First-principles data

Crystal	Space group	Case	Theory	Remark	Result	experiment
Pt3Ni3VSi2	I-4m2	at 6 GPa	DFT-PBEsol	-	density of states within about 0.2 eV of the Fermi level 0.467 states/eV per atom	-
double perovskite Ba2MnMoO6	Fm-3m	-	vdW-DF-cx	-	largest spin moment on one atom 3.537 μB	ordered moment 4.04 μB (cubic rock-salt-ordered double perovskite, powder, for Mn, neutron diffraction)
TiV2CN2	I4/mmm	-	DFT-HSE06	-	volume 9 Å³/atom	-
Mn (manganese metal)	Im-3m	at a pressure of 10 GPa	WC	-	volume 10 Å³/atom	Mn (I-43m) at ambient pressure: volume 12.20 Å³/atom (diffraction)
Cu5Au5Sn2	P2	at 7.5 GPa	DFT-HSE06	-	calculated band gap 0.0 eV	-
Nb4Mn3Fe	Pmmm	-	TM	-	net magnetic moment 0.1 μB/atom	-
Co4PtFe	Pmm2	-	DFT-PBEsol	-	formation energy 0.0 eV/atom	-
YSb2	P4/nmm	in the unit cell of USb2	DFT-PBEsol	-	mean distance to the nearest neighbour 3.054 Å; mean distance from the Y site to its 9 nearest neighbours 3.128 Å	-
InGa6As3Sb4	R3m	-	DFT-HSE06	-	calculated band gap 0.0 eV	-
Ru6Pd5Ni	Immm	-	DFT-PBEsol	-	density of states within about 0.4 eV of the Fermi level 1.416 states/eV per atom	-
ZrO2	P42/nmc	+2.25% shear strain between [001] and [110]	DFT-HSE06	-	mean distance to the nearest neighbour 2.070 Å; shortest distance from Zr to its first shell of neighbours 2.070 Å; longest distance from Zr to its first shell of neighbours 2.075 Å	-
TiSn3S6Se2	C2	-	DFT-r2SCAN	doubtful: it includes the strain energy of another functional's geometry	formation energy -0.7 eV/atom	-
NaO2Cl	C2/c	-	DFT-PBEsol	-	bulk modulus 24 GPa	-
Hf2TiSiO8	P2/m	at a pressure of 9 GPa	DFT-r2SCAN	-	hole mass (harmonic mean over directions) 1.795 m_e	-
Sn4SSeTe2	Cmmm	-	revTPSS	-	volume 29 Å³/atom	-
KInF3	R-3	-	DFT-PBEsol	without LO-TO splitting	highest zone-center phonon frequency 449 cm-1	-